First-principles data

SG4 run on Sn5PbTe6 (C2/m) (remark: without LO-TO splitting) finished: ω_max(Γ) = 121 1/cm
HSE06 run on PtRu3 (Pm-3m) finished: average volume per atom = 13.6 Å³/atom
PBEsol run on Pt2Si (I4/mmm), +2.4% biaxial strain in the (100) plane finished: average DOS within approximately ±0.2 eV of the Fermi level = 0.249 states/eV per atom, average band velocity magnitude at E_F = 10.84 10⁵ m/s, E_strain = 12.14 meV atom⁻¹, mean in-plane stress σ_∥ (positive = tensile) = 4.766 GPa
vdW-DF2 run on MoN2F4 (P-1), at 4 GPa (remark: without LO-TO splitting) finished: ω_max(Γ) = 2419 1/cm
PET-OMat-S (machine-learned potential) run on TaIr2Ni (P4/mmm) finished: G_VRH = 143.3 GPa, E_VRH = 364.9 GPa, elastic stiffness constant C11 = 407.0 GPa, elastic stiffness constant C12 = 186.9 GPa, elastic stiffness constant C13 = 205.2 GPa, elastic stiffness constant C33 = 407.3 GPa
PBEsol run on ordered Ge0.5Sn0.5 (Pmma) finished: B_0 = 52 GPa
LDA run on ordered Ba0.5Sr0.5Mg2InGa (Amm2) finished: formation energy per atom = -0.36 eV per atom
LDA run on CaF2-type Al2Pt finished: formation energy per atom = -0.91 eV per atom [expt.: formation enthalpy -252 kJ/mol (quoted from the de Boer and Pretorius compilations)]
r2SCAN run on Lu2LaCs3S6 (Cm) finished: mean bond length between the Lu site and its 6 nearest neighbours = 2.733 Å
rVV10 run on GaB2N2P (P3m1), on the lattice of AlB2N2P (remark: doubtful) finished: average DOS within approximately ±0.4 eV of the Fermi level = 0.108 states/eV per atom
r2SCAN run on LiVF6 (C2/m), +2.4% uniaxial strain along [001] finished: E_strain = 0.656 meV atom⁻¹
r2SCAN run on Al5Mg (P-62m) (remark: doubtful) finished: average DOS within approximately ±0.2 eV of the Fermi level = 0.398 states/eV per atom
HSE06+D3(BJ) run on Ti3Sn2S5Se5 (P3m1) (remark: doubtful) finished: calculated direct band gap = 0.596 eV
vdW-DF-C09 run on LaAgZn2 (R3m) finished: average volume per atom = 20.8 Å³/atom
r2SCAN run on zircon-type LuPO4 (I41/amd), at 16 GPa finished: average volume per atom = 10.6 Å³/atom [expt.: LuPO4 (I41/amd) at ambient pressure: volume 11.40 Å³/atom (diffraction)]
AM05 run on Li3VO4 (I-42m) (remark: without LO-TO splitting) finished: ω_max(Γ) = 824 1/cm [expt.: Li3VO4 (Pmn21): highest zone-centre phonon 884 cm⁻¹ (powder, infrared absorption)]